Computed values

compound; space group; system; theory; remark; result; measured
polar orthorhombic hafnium oxide(100) surface; Pca2₁, no. 29; thickness t = 10.5 Å; PBEsol; -; surface energy 1.54 J m⁻²; -
TaNb₂CN₂; P3m1, no. 156; Sn_Nb (next to 3 C and 3 N), substituted fraction x = 1/8; revTPSS; -; N(E) within ~0.4 eV of EF 0.410 states/eV per atom; -
InAl₇N₄P₄; Cm, no. 8; -; r²SCAN; -; ΔEf -0.85 eV per atom; -
SeS₃; Cmc2₁, no. 36; -; rev-vdW-DF2; -; ΔEf 0.13 eV per atom; -
TiMo(010) surface; Cmme, no. 67; thickness t = 9.1 Å; LDA; -; N(E) within ~0.2 eV of EF 1.428 states/eV per atom; -
NbWCSi; Pmm2; -; PBEsol; -; "N(E) within ~0.4 eV of EF 0.438 states/eV per atom; Hill-averaged shear modulus GH 93.17 GPa; polycrystalline Young's modulus (Hill) 247.3 GPa; Poisson's ratio νH in the Hill approximation 0.327"; -
Pd₂GeSi; Pmn2₁, no. 31; -; PBE; -; "cell parameter a 3.466 Å; b-axis lattice constant 5.819 Å; unit cell dimension c 6.273 Å; calculated density 8.230 g/cm^3; average nearest-neighbor distance 2.495 Å; smallest interatomic separation 2.453 Å"; -
Nb2AsP; Pc; (010) surface, 4.8 Å film; PBEsol; -; surface energy 1.97 J m⁻²; -
Y₂SiGeO₇; Cm, no. 8; -; MACE-MPA-0+D3(BJ) (machine-learned potential); -; compression modulus 128 GPa; -
InGaS₂; P3̄m1, no. 164; two-dimensional crystal, 1L nanosheet; LDA; doubtful; VBM depth below vacuum 6.72 eV; -
rock-salt PbTe; Fm-3m; neutral Pb-on-Te antisite, 32-atom cell; PBEsol; -; "avg. 1NN radial relaxation around the defect (+ outward, − inward) 0.013 Å; maximum host-atom displacement Δr_max 0.013 Å"; -
sodium iron arsenide(100) surface; P4/nmm, no. 129; thickness t = 7.9 Å; PBE; doubtful; work function Φ 3.24 eV; NaFeAs (P4/nmm): work function 2.45 eV (on the (001) face, by laser photoemission, on a cleaved crystal)
HfWTe₈; P422, no. 89; -; PBE; -; ΔEf -0.24 eV per atom; -
PtAu; P6̄m2, no. 187; Li_Au, substituted fraction x = 1/18; r²SCAN; -; substitutional energy -1.87 eV; -
HfSnSeS₃; -; two-dimensional crystal; PBEsol; -; VBM depth below vacuum 6.44 eV; -
bismuth telluride; R3̄m, no. 166; -; PBE; -; calculated bandgap energy 0.26 eV; band gap 0.13 eV (rhombohedral tetradymite, earlier experiments)